First-principles data

[PBE+D3(BJ)] trigonal WSSe (P-3m1) (remark: without LO-TO splitting): highest-frequency Γ mode without LO–TO splitting = 421 cm⁻¹ [measured: WSSe (P3m1): highest zone-centre phonon 422 cm⁻¹ (film, 1 layer, 10 K, Raman)]
[PET-OMAD-S (machine-learned potential)] rhombohedral CdPbSeTe (R3m) (remark: without LO-TO splitting): highest-frequency Γ mode without LO–TO splitting = 169 cm⁻¹
[r²SCAN] rhombohedral ordered Mg0.5Zn0.5O (R-3m) (remark: without LO-TO splitting): highest-frequency Γ mode without LO–TO splitting = 557 cm⁻¹
[PET-OMat-S+D3(BJ) (machine-learned potential)] monoclinic CaCdBr4 (P2/m) (remark: without LO-TO splitting): highest-frequency Γ mode without LO–TO splitting = 224 cm⁻¹
[GGA-PBE] cubic PbNbO3 (Pm-3m) (remark: without LO-TO splitting): highest-frequency Γ mode without LO–TO splitting = 507 cm⁻¹
[PET-OMat-S (machine-learned potential)] monoclinic Pt3Cd3SnSb (Pm) (remark: without LO-TO splitting): highest-frequency Γ mode without LO–TO splitting = 183 cm⁻¹
[PET-OMAD-S (machine-learned potential)] w-BN, +2.4% biaxial strain in the (0001) plane (remark: without LO-TO splitting): highest-frequency Γ mode without LO–TO splitting = 1080 cm⁻¹ [measured: unstrained BN (hexagonal layered (h-BN), P63/mmc): highest zone-centre phonon 1365 cm⁻¹ (powder, Raman spectroscopy)]
[GGA-PBEsol] hexagonal InAlO3 (P63/mmc), at 1.5 GPa (remark: without LO-TO splitting): highest-frequency Γ mode without LO–TO splitting = 769 cm⁻¹
[PET-MAD-S 1.6 (machine-learned potential)] B20 CoSi (remark: without LO-TO splitting): highest-frequency Γ mode without LO–TO splitting = 440 cm⁻¹ [measured: highest zone-centre phonon 423.4 cm⁻¹ (B20 cubic, single crystal, 40 K, inelastic neutron scattering)]
[GGA-PBE] TaN (P63/mmc) (remark: without LO-TO splitting): highest-frequency Γ mode without LO–TO splitting = 657 cm⁻¹
[MACE-MPA-0 (machine-learned potential)] trigonal V4Al2CO (P-3m1) (remark: without LO-TO splitting): highest-frequency Γ mode without LO–TO splitting = 555 cm⁻¹
[GGA-PBEsol] CoTiCu2 (Pmmm) (remark: without LO-TO splitting): highest-frequency Γ mode without LO–TO splitting = 301 cm⁻¹
[PET-OMAD-S (machine-learned potential)] tetragonal CuO (P42/mmc), on the lattice of AgO (remark: without LO-TO splitting): highest-frequency Γ mode without LO–TO splitting = 336 cm⁻¹ [measured: unstrained CuO (monoclinic (tenorite), C2/c): highest zone-centre phonon 625 cm⁻¹ (powder, 300 K, Raman spectroscopy)]
[rVV10] rhombohedral SnCdSeTe (R3m) (remark: without LO-TO splitting): highest-frequency Γ mode without LO–TO splitting = 125 cm⁻¹
[PET-OMAD-S (machine-learned potential)] trigonal TaHf5CN5 (P3m1) (remark: without LO-TO splitting): highest-frequency Γ mode without LO–TO splitting = 636 cm⁻¹
[GGA-PBEsol] rhombohedral ordered Ga0.5Al0.5P0.5Sb0.5 (R3m), +1.5% biaxial strain in the (10-10) plane (remark: without LO-TO splitting): highest-frequency Γ mode without LO–TO splitting = 373 cm⁻¹
[GGA-PBEsol] TiMoN (P3m1) (remark: without LO-TO splitting): highest-frequency Γ mode without LO–TO splitting = 599 cm⁻¹
[GGA-PBEsol] Al4PAs2Sb (P3m1) (remark: without LO-TO splitting): highest-frequency Γ mode without LO–TO splitting = 418 cm⁻¹
[r²SCAN] L12 Pt3Sn (Pm-3m), at 2.5 GPa (remark: without LO-TO splitting): highest-frequency Γ mode without LO–TO splitting = 177 cm⁻¹
[rigid-ion Morse (force field)] orthorhombic SrSnO3 (Imma), -1.5% biaxial strain in the (001) plane (remark: without LO-TO splitting): highest-frequency Γ mode without LO–TO splitting = 881 cm⁻¹
[DFT-LDA] graphite (C) (P63/mmc), +3% biaxial strain in the (0001) plane, other dimensions held (remark: without LO-TO splitting): highest-frequency Γ mode without LO–TO splitting = 1414 cm⁻¹ [measured: unstrained C (hexagonal graphite, P63/mmc): highest zone-centre phonon 1588 cm⁻¹ (298 K, E1u mode, infrared-active, infrared reflectance)]
[vdW-DF-cx] orthorhombic HfPN3 (Amm2) (remark: without LO-TO splitting): highest-frequency Γ mode without LO–TO splitting = 1088 cm⁻¹
[GGA-PBEsol] monoclinic InCu7O4 (C2/m), -1% biaxial strain in the (001) plane (remark: without LO-TO splitting): highest-frequency Γ mode without LO–TO splitting = 660 cm⁻¹
[PET-MAD-S 1.6 (machine-learned potential)] NiSi2 (Fm-3m), at 8 GPa (remark: without LO-TO splitting): highest-frequency Γ mode without LO–TO splitting = 359 cm⁻¹